Calculated properties

| Crystal | Symmetry | Case | Method | Remark | Result | experiment |
|---|---|---|---|---|---|---|
| ordered Ga0.25Al0.75As0.5Sb0.5 | P3m1 | - | LAK | doubtful: it includes the strain energy of another functional's geometry | E_form -0.3 eV atom⁻¹ | - |
| WTiSiC3 | P3m1 | - | HISS | - | calculated VBM–CBM gap 0.0 eV | - |
| Mg3Zn2O5 | I4/mmm | - | DFT (r2SCAN) | - | calculated VBM–CBM gap 2.9 eV | - |
| beta-cristobalite SiO2 | I-42d | - | non-SCC DFTB (tight binding) | - | total energy with respect to the P41212 structure -0.63 meV atom⁻¹ | - |
| ScHfTi2Sb2 | I4mm | - | PET-OMat-S (machine-learned potential) | - | V/N 21 Å3/atom | - |
| Pb3SnSe2Te2 | R3m | - | DFT (PBEsol) | - | incompressibility 49 GPa | - |
| rhombohedral LaCuO3 | - | ε_[11-20] = +2.4%, uniaxial | OFR2 | - | D(E) averaged from about 0.2 eV below to about 0.2 eV above EF 0.270 states/eV per atom | - |
| YPd2Ge2 | I4/mmm | +1% uniaxial strain along [100] | DFT (PBEsol) | - | calculated VBM–CBM gap 0.0 eV | - |
| NiAu | R-3m | - | EAM (force field) | - | highest Γ-point phonon frequency of the simulation cell 211.1 cm⁻¹ | - |
| Y4Te3Se4 | C2/m | - | DFT (PBEsol) | - | incompressibility 49 GPa | - |
| CsRb3S2 | P-4m2 | - | rMS-RPBEl | - | V/N 44 Å3/atom | - |
| CsBiF4 | P4/mmm | - | DFT (PBEsol) | doubtful | harmonic mean of the directional hole effective masses 4.300 m0 | - |
| Cs2TiCl4Br2 | C2/m | - | vdW-DF2 | - | incompressibility 17 GPa | - |
| K3O4Br | I4/mmm | - | DFT (r2SCAN) | without LO-TO splitting | ω_max(Γ) 1220 cm⁻¹ | - |
| Sc2AgP2O | C2/m | - | DFT (r2SCAN) | - | average first-shell bond length around the Sc site 2.120 angstrom | - |
| YFeSi | P4/nmm | - | DFT (PBEsol) | - | D(E) averaged from about 0.2 eV below to about 0.2 eV above EF 0.950 states/eV per atom | - |
| NiSi2 | I4/mcm | - | DFT (r2SCAN) | - | D(E) averaged from about 0.2 eV below to about 0.2 eV above EF 0.249 states/eV per atom; Drude ħω_p (rms average over x, y and z) 5.241 eV; intraband plasma energy for polarisation parallel to the basal plane 5.505 eV; unscreened plasma frequency along c 4.670 eV; (ρλ)_avg over directions 14.01 10⁻¹⁶ Ω m²; resistivity–mean free path product in the basal plane 12.90 10⁻¹⁶ Ω m² | NiSi2 (Fm-3m): plasma energy 4.6 eV (Drude fit to optical constants); NiSi2 (Fm-3m): plasma energy 4.6 eV |
| Cs5AuO2Se | P4/mmm | - | optB88-vdW | - | lowest zone-centre optic mode frequency (negative when imaginary) -109.5 cm⁻¹ | - |
| Ta4Mo3 | P6/mmm | same cell size and shape as Ta4Cr3 | rVV10 | - | D(E) averaged from about 0.2 eV below to about 0.2 eV above EF 0.918 states/eV per atom | - |
| ordered Sr0.5Ca0.5NbNO2 | I4mm | - | hybrid DFT (HSE06) | doubtful: the cell and its end members may not have kept one structure | SrNbNO2–CaNbNO2 mixing energy (P4mm endmembers as reference) 1.407 meV atom⁻¹ | - |
| V5Cr | Cmmm | - | hybrid DFT (HSE06) | - | D(E) averaged from about 0.4 eV below to about 0.4 eV above EF 0.793 states/eV per atom | - |
| Ge4SF6 | R3 | - | rVV10 | - | E_form -1.9 eV atom⁻¹ | - |
| Hf2SnZrSe8 | P3m1 | - | rVV10 | doubtful: the gap is so narrow that the bands may be inverted | effective mass of electrons 0.50 m0 | - |
| LiAgGa2Se3Te | P1 | - | DFT-LDA | doubtful: it includes the strain energy of another functional's geometry | E_form -0.6 eV atom⁻¹ | - |